[TM] Al2Ge2O7 (Fd-3m, cubic): atomic volume = 9.3 Å^3/atom [measured: Al2Ge2O7 (C2/c): volume = 11.39 Å³/atom (diffraction)]
[hybrid DFT (HSE06)] K2HF (10-10) surface (R-3m, rhombohedral), 6.7 Å thin film: calculated band gap = 2.14 eV
[DFT (r2SCAN)] Ca4Mg5Sc (P4/mmm, tetragonal): atomic volume = 29.5 Å^3/atom
[hybrid DFT (HSE06)] Ba2WO5 (Pnma, orthorhombic), P substituting for O (site 3 of 4), on 1 of 20 sublattice sites: calculated HOMO-LUMO gap = 0.000 eV
[DFT (LDA)] LaScNi2Sn2 (P-3m1, trigonal): electronic DOS in a window of about ±0.4 eV centered on the Fermi energy = 0.643 states/eV per atom
[r2SCAN+rVV10+SOC] MgHf4Zr5 (101) surface (P4/mmm, tetragonal), 9.3 Å thin film: E_vac − EF = 3.48 eV
[DFT (r2SCAN)] Co2ZnSi (110) surface (P4/mmm, tetragonal), 15.2 Å thin film: mean NN distance = 2.348 Å, extent of the slab's atomic coordinates along the surface normal = 13.64 Å, shortest interatomic distance = 2.251 Å
[PBEsol+D3(BJ)] Cs3RbS2 (P-4m2, tetragonal), neutral Cs vacancy (site 3 of 3), 24-atom simulation cell: net spin magnetic moment per cell = 0.975 Bohr magnetons, maximum local spin moment = 0.139 Bohr magnetons
[DFT (r2SCAN)] Pd3Te8 (R-3, rhombohedral), Sn substituting for Pd, on 1 of 9 sublattice sites: lattice parameter a = 9.600 Å, cell length c = 10.91 Å, mean dopant-site bond length (CN = 6) = 3.021 Å, ΔV/V (per-atom volumes) = 3.056 %
[DFT (LDA)] Sn2Ge7Si3 (Cm), Al substituting for Sn (next to 3 Ge and 1 Si), 1 in 6 (remark: doubtful: it includes the strain energy of another functional's geometry): energy of substitution = -0.18 eV
[DFT (LDA)] Sc4Bi2O (100) surface (I4/mmm, tetragonal), 6.4 Å thin film: electronic DOS in a window of about ±0.2 eV centered on the Fermi energy = 1.270 states/eV per atom
[DFT (LDA)] TaW2S4Se2 (Cm): electronic DOS in a window of about ±0.4 eV centered on the Fermi energy = 0.310 states/eV per atom
[DFT (LDA)] B13C2 (R-3m, rhombohedral), O substituting for B (next to 5 B and 1 C), on 1 of 52 sublattice sites: electronic DOS in a window of about ±0.4 eV centered on the Fermi energy = 0.134 states/eV per atom
[HSE12] PdNiF6 (10-10) surface (R-3, rhombohedral), 4.3 Å thin film: magnetic moment = 0.42 μ_B/atom
[DFT (r2SCAN)] half-Heusler LiZnAs (110) surface (F-43m, cubic), 16.6 Å thin film: electron affinity = 2.86 eV
[DSH] SrS2O (Aea2, orthorhombic): calculated band gap = 3.31 eV
[B1WC] Pb2Sn2S3Se (Pm, monoclinic) (remark: doubtful): calculated widest DOS gap near the Fermi level EF = 0.346 eV, calculated HOMO-LUMO gap = 0.346 eV
[DFT-PBEsol] Mn12Ge5 (R32, rhombohedral), neutral Mn antisite on the Ge site (10-fold site), 34-atom simulation cell (remark: doubtful): electronic DOS in a window of about ±0.4 eV centered on the Fermi energy = 1.019 states/eV per atom, spin polarization near EF = 3.65 %, net spin magnetic moment per cell = 30.31 Bohr magnetons, maximum local spin moment = 2.667 Bohr magnetons
[DFT (r2SCAN)] CaScCu2Ga2 (P-3m1, trigonal), neutral Ga antisite on the Sc site, 36-atom supercell, elemental reference states: defect formation energy = 1.71 eV
[DFT (r2SCAN)] Ga3AlAs2Sb2 (Cmm2, orthorhombic), neutral Al antisite on the As site, 32-atom simulation cell (remark: doubtful): net spin magnetic moment per cell = 0.296 Bohr magnetons, maximum local spin moment = 0.043 Bohr magnetons
[DSH] Rb2VF4 (I4/mmm): calculated widest DOS gap near the Fermi level EF = 6.623 eV, calculated HOMO-LUMO gap = 6.623 eV, maximum local spin moment = 2.491 Bohr magnetons
[hybrid DFT (HSE06)] PtNiCu3 (Imm2), (110) surface, 4.2 Å film: electronic DOS in a window of about ±0.2 eV centered on the Fermi energy = 0.353 states/eV per atom
[DFT (r2SCAN)] Cd8SSe3Te4 (P3m1, trigonal), As substituting for Se (site 2 of 3), on 1 of 9 sublattice sites: lattice parameter a = 4.447 Å, cell length c = 29.39 Å, mean dopant-site bond length (CN = 4) = 2.592 Å, ΔV/V (per-atom volumes) = -0.200 %
[DFT-PBEsol] In8SeS7 (Pm, monoclinic), O substituting for S (site 4 of 7), on 1 of 14 sublattice sites (remark: doubtful: it relaxed to a cell whose proportions differ from the given one's by over 8%): calculated widest DOS gap near the Fermi level EF = 0.589 eV, calculated HOMO-LUMO gap = 0.589 eV